Calculated properties

Compound; Space group; System; Theory; Result; experimental value
RuTa₁₁Si₂₄; C2, #5; -; DFT-r2SCAN; volume per atom 14 A^3/atom; -
ZrMg₈; I4/mmm, #139; -; r²SCAN+rVV10; net magnetization 0.0 μB/atom; -
AlCoSc; Cmcm, #63; -; DFT-r2SCAN; "shear modulus G 66 GPa; modulus of elasticity 165 GPa"; -
Sn₂MnO₆; P4₂/mnm, #136; -; r²SCAN+U; "shear modulus G 107 GPa; modulus of elasticity 275 GPa"; -
Fe₂P₅O₁₆; P2/c, #13; -; r²SCAN, with faces that a learned potential relaxed and DFT didn't; 5 nm particle formation energy from slabs optimized with a machine learning potential rather than DFT -2.040 eV per atom; -
Hg8Cd23ReTe32; P-42m; -; r²SCAN+rVV10; B_0 43 GPa; -
Ca₄Ni₃C₃N₂; C2/m, #12; -; DFT (LDA); "shear modulus G 44 GPa; modulus of elasticity 113 GPa"; -
In₈PdBi₈Sr₇Ba₈O₄₈; P1, #1; -; B3LYP; "theoretical density 7.11 g cm⁻³; signed distance to the hull of all other phases (positive above) 33 meV per atom"; -
Ag7CoCr8Zr8S32; Fmm2; -; DFT-r2SCAN; "shear modulus G 27 GPa; modulus of elasticity 74 GPa"; -
Ni₄ScAs₂; P4₂/mnm, #136; -; DFT-r2SCAN; "theoretical density 7.75 g cm⁻³; signed distance to the hull of all other phases (positive above) -19 meV per atom; atomization energy per atom 4.66 eV per atom; total DOS at the Fermi energy 0.63 per eV per atom"; -
(023) Ta₂HfN₄ surface; Cmcm, #63; -; the study of adsorption in BEEF-vdW (on RPBE's structures); σ_BEEF-vdW(ΔE_ads(H)) 0.09 eV; -
Bi₃Sc₄Te; Cmmm, #65; Coᵢ; r²SCAN+rVV10; "lattice volume expansion due to a single cobalt interstitial 10.2 Å3; net cell magnetic moment change ΔM for one added Co atom 0.00 μ_B"; -
Zr₃La₅N₈; R3̄m, #166; neutral V_N; DFT-r2SCAN; M_tot(with vacancy) − M_tot(pristine) 1.17 μ_B; -
Na4P2Se6; Cmce; -; r²SCAN+rVV10; enthalpy of formation -0.8 eV per atom; -
beta-cadmium diphosphide; -; Cuᵢ; r²SCAN, against HSE06's band edges; "donor energy level below the bottom of the conduction band 0.75 eV; acceptor ionization energy 1.39 eV; energy separation between the deepest defect level and the nearest band edge 0.75 eV"; -
Pd₅Sr; P6/mmm, #191; -; DFT (LDA); volume per atom 17 A^3/atom; volume 18.66 Å³/atom (diffraction)
InGeTe₃; P3̄1m, #162; -; HSE06+D3; calculated bandgap 0.7 eV; -
Bi₂Pb₂La; Cmcm, #63; -; DFT-r2SCAN; "theoretical density 10.05 g cm⁻³; signed distance to the hull of all other phases (positive above) 29 meV per atom; atomization energy per atom 3.32 eV per atom; total DOS at the Fermi energy 0.45 per eV per atom"; -
PdMn₅; Cmmm, #65; -; DFT-r2SCAN; "highest magnetic moment on any atom 3.85 μ_B; magnetic polarization J 0.00 T; magnitude of the spin polarisation of the Fermi-level density of states 0.00 %; magnetic energy difference ΔE = E_other − E_FM (lowest-energy other order) -211 meV per magnetic atom"; -
Zr₃GeN₂; P6₃/mmc, #194; -; DFT-HSE06; calculated bandgap 0.0 eV; -
tetragonal spinel nickel rhodite; -; -; DFT-r2SCAN; net magnetization 0.0 μB/atom; -
AlSiCN; P3m1, #156; -; a learned potential, Reuss's bound at 300 K, on a structure that the potential relaxed and DFT didn't; K_R (300 K, MLIP) 211.4 GPa; -
Bi₄Pt₂Li; R3̄m, #166; -; r²SCAN+D4; enthalpy of formation -0.3 eV per atom; -
BeZn₃Se₄; P4̄3m, #215; -; DFT-r2SCAN; enthalpy of formation -0.9 eV per atom; -